Calculated properties

GGA-PBEsol gives Co4Ni4Si3Ge [Pm] a DOS near EF (about ±0.4 eV) of 0.781 states/eV per atom.
WC gives ordered In0.25Ga0.25Al0.5N [#6] (+2% (001) biaxial strain) a directionally averaged hole effective mass (harmonic mean) of 0.512 m0.
GGA-PBEsol gives Ti3Mn3InSb [#38] (remark: doubtful) an average volume per atom of 15.4 A^3/atom.
WC predicts that ordered PbSe0.25S0.75 [#221] has an average volume per atom of 26.4 A^3/atom.
r2SCAN+rVV10 gives BN [#194] (+2% equibiaxial strain in (0001), other strain components zero) (remark: without LO-TO splitting) a top zone-centre optical mode of 1266 cm⁻¹. In experiments on unstrained BN (hexagonal layered (h-BN), P63/mmc), the highest zone-centre phonon is 1365 cm⁻¹ (powder, Raman spectroscopy).
LDA predicts that Sb3GaPAs3 [#25] (lattice parameters set to In3GaPAs3 values) has a DOS near EF (about ±0.2 eV) of 0.356 states/eV per atom.
PET-OMat-S (machine-learned potential) gives CdS [#186] an isotropic shear modulus μ (Hill approximation) of 18.01 GPa, a Hill-averaged Young's modulus of 48.58 GPa, an elastic stiffness constant C11 of 79.11 GPa, an elastic stiffness constant C12 of 44.75 GPa, an elastic stiffness constant C13 of 36.45 GPa and an elastic stiffness constant C33 of 88.00 GPa. As measured, CdS (hexagonal, P63mc) has a shear modulus of 15 GPa (293 K, polycrystal average from single-crystal data) and a Young's modulus of 42 GPa (polycrystal, 293 K).
LDA gives ordered SrHf0.5Zr0.5O3 [#87] (-1.5% (001) biaxial strain) (remark: doubtful) a directionally averaged hole effective mass (harmonic mean) of 0.758 m0.
GGA-PBEsol predicts that cubic LaAlO3 [#221] (-1.5% (001) biaxial strain) has a crystal density of 6.726 g/cm³, an average nearest-neighbour interatomic distance of 2.023 Å, a minimum distance from O to its nearest neighbors of 1.859 Å, a first-shell O bond distance (max.) of 1.909 Å and a relative change in the (001) interplanar spacing of 1.124 %. As measured, unstrained LaAlO3 (rhombohedral perovskite, R-3c) has a density of 6.51 g/cm³.
PET-OMat-S (machine-learned potential) gives ordered In0.5Ga0.5As0.5P0.5 [#26] an average volume per atom of 25.0 A^3/atom.
GFN1-xTB (tight binding) predicts that anti-CdI2-type Ti2O (+1% (0001) biaxial strain) has a DOS near EF (about ±0.2 eV) of 2.068 states/eV per atom, an average band velocity magnitude at EF of 0.819 10⁵ m/s, a strain energy of 2.302 meV per atom and a mean in-plane stress (negative in compression) of 2.496 GPa.
GGA-PBE gives B3 AgCl (+3% strain along the [110] axis, no transverse cell relaxation) a softest optical mode frequency at q = 0 (negative if unstable) of 106.4 cm⁻¹, a one-third of the trace of the high-frequency dielectric tensor of 3.691 and a direction-averaged n(0) of 1.921. In the lab, unstrained AgCl (Fm-3m) shows an electronic permittivity of 4 (table mostly at 300 K) and a refractive index of 2.0622 (at 589.3 nm).
SevenNet-l3i5 (machine-learned potential) predicts that Na2AgSbBr6 [#225] has a softest optical mode frequency at q = 0 (negative if unstable) of -81.53 cm⁻¹.
LDA predicts that MnVAs2 [#164] has a total magnetic moment per atom of 0.63 Bohr magnetons per atom.
r²SCAN gives Na4PbO3 [#9] a directionally averaged hole effective mass (harmonic mean) of 3.511 m0.
GGA-PBE predicts that Ba2SrZr3O9 [#25] has a crystal density of 5.757 g/cm³, an average nearest-neighbour interatomic distance of 2.257 Å, a lattice parameter along the a axis of 4.215 Å, a lattice constant b of 12.64 Å, a c of 4.222 Å and an average distance from the Zr site to its 5 nearest neighbors of 2.103 Å.
r2SCAN+D3(BJ) gives AlB5N6 [#189] (under uniaxial strain of +3% in the [1-100] direction) (remark: doubtful) a me* of 0.72 m0.
r²SCAN predicts that TiNbO4 [#65] has an average volume per atom of 11.1 A^3/atom.
GGA-PBEsol predicts that LaMg2Al3 [#191] has an average volume per atom of 21.5 A^3/atom.
r²SCAN predicts that Sn2GeSi5 [P3m1] has a DOS near EF (about ±0.2 eV) of 0.179 states/eV per atom.
GGA-PBEsol gives ZrTiGe2 [Pmma] (-2% biaxial strain in the (001) plane) a calculated band gap of 0.00 eV.
GGA-PBE gives W2MoReSe8 [#156] (under 4 GPa) a total magnetic moment per atom of 0.00 Bohr magnetons per atom.
GFN1-xTB (tight binding) gives InN an average volume per atom of 17.4 A^3/atom. When it is measured, the volume is 15.39 Å³/atom (diffraction).
GGA-PBE gives a nanosheet of Ga3As3H2 a directionally averaged hole effective mass (harmonic mean) of 0.141 m0.